Within DFT-PBE, famatinite Cu3SbS4 is found to have a N(E) within ~0.4 eV of E_F of 0.368 states/eV per atom. Hf2TaC3 (C2/m) was studied in DFT-PBEsol, where its shortest interatomic distance d_min equals 2.238 Å. Within HSE06@PBE, monoclinic AgP2SbSe6 (No. 5) is found to have a calculated band gap E_g of 1.62 eV. A neutral Co-on-Ta antisite in TaCoSb (F-43m) (24-atom cell) was studied in DFT-PBEsol, where its N(E) within ~0.4 eV of E_F equals 0.792 states/eV per atom, its degree of spin polarisation around E_F equals -22.27 %, its M_tot per cell equals 0.955 μB and its maximum site-projected spin moment equals 1.148 μB. hexagonal vanadium tungsten nitride VWN2 (No. 187) was studied in DFT-PBE, where its N(E) within ~0.4 eV of E_F equals 0.464 states/eV per atom. trigonal In6PN5 (No. 157) was studied in DFT (r2SCAN) (remark: doubtful: the gap is so narrow that the bands may be crossed or inverted), where its calculated minimum direct energy gap equals 0.046 eV. A neutral O vacancy defect in tetragonal magnesium chromium oxide MgCr2O4 (No. 141) (periodic cell with 28 atoms) was studied in DFT (r2SCAN), where its calculated maximum bandgap in the neighbourhood of the Fermi energy equals 1.849 eV and its calculated HOMO-LUMO gap equals 1.849 eV. Experiment gives MgCr2O4 (Fd-3m) a band gap of 2.98 eV (nanostructure). Within PET-OMat-S+D3(BJ) (machine-learned potential), a S dopant on a N site (next to 3 Ge) in hexagonal ordered Ge1.5Si1.5N4 (No. 174) (site fraction 1/16) is found to have an energy of substitution of 2.17 eV. A neutral S vacancy defect in tetragonal ReSTe (No. 119) (24-atom supercell, referenced to the pure elements) was studied in DFT-PBE (remark: doubtful: it includes the strain energy of another functional's geometry), where its E_form equals 3.61 eV. rhombohedral sodium lithium niobium oxide NaLi3Nb4O12 (No. 146) was studied in DFT-PBEsol (remark: doubtful), where its harmonic mean of the directional hole effective masses equals 2.589 m_0. The (11-20) surface of rhombohedral titanium chromium carbide TiCrC2 (No. 166) (film thickness 7.3 Å) was studied in DFT-PBE (remark: doubtful), where its E_vac − E_F equals 4.26 eV. Within optB88-vdW, beta-BiI is found to have a calculated maximum bandgap in the neighbourhood of the Fermi energy of 0.689 eV and a calculated HOMO-LUMO gap of 0.689 eV. In experiments on BiI (C2/m), the band gap is 0.12 eV (at 316 K, by angle-resolved photoemission, on a single crystal). tetragonal CsTlClI (No. 99) was studied in DFT-PBE, where its heat of formation equals -1.39 eV/atom. Within DFT-PBEsol, the (0 0 1) surface of monoclinic intermetallic CaAgZn (No. 12) (film thickness 10.6 Å) is found to have an E_vac − E_F of 2.99 eV. The (1 1 0) surface of tetragonal intermetallic Ni2Au3Al3 (No. 99) (film thickness 11.5 Å) was studied in DFT-PBEsol, where its N(E) within ~0.2 eV of E_F equals 0.438 states/eV per atom. Within DFT (r2SCAN), orthorhombic intermetallic MgY2NiAg (No. 65) is found to have a calculated band gap E_g of 0.00 eV. tetragonal intermetallic RuIr (No. 123) was studied in DFT-PBE (remark: doubtful: it includes the strain energy of another functional's geometry), where its heat of formation equals -0.02 eV/atom. A neutral Te interstitial in Pt3Se4Te2 (P-3m1) (36-atom cell) was studied in PBE+D3(BJ), where its maximum host-atom displacement equals 0.830 Å. Within DFT-PBEsol, ScInF6 (R-3) (remark: doubtful) is found to have a V/N of 16.2 Å^3/atom. Within PBEsol+U, a neutral O vacancy defect (3-fold site) in monoclinic magnesium vanadium oxide MgV2O6 (No. 12) (periodic cell with 27 atoms) is found to have a M_tot per cell of 2 μB and a maximum site-projected spin moment of 1.062 μB. Within HSE06@PBE, a sheet of orthorhombic ordered W0.5Mo0.5Se2 (No. 51) (1-layer-thick film) is found to have a calculated minimum direct energy gap of 2.054 eV. Measurements on bulk W0.5Mo0.5Se2 (alloy, P63/mmc) find a smallest direct gap of 1.56 eV (optical absorption at room temperature). Within r²SCAN+rVV10, a sheet of trigonal TiAsCl (No. 156) (2-layer slab) (remark: doubtful) is found to have an ionisation energy of 5.22 eV. rhombohedral ordered Sn2.5Ge0.5C2 (No. 160) was studied in BLYP, where its N(E) within ~0.2 eV of E_F equals 0.133 states/eV per atom. Within EAM (force field), W5Au3 (Im-3m) (remark: doubtful: the cell is unstable against strain in DFT) is found to have a G_Hill of 88.32 GPa, an E_Hill of 240.6 GPa, an elastic stiffness c11 of 379.2 GPa, an elastic stiffness c12 of 247.0 GPa and an elastic stiffness c44 of 107.2 GPa.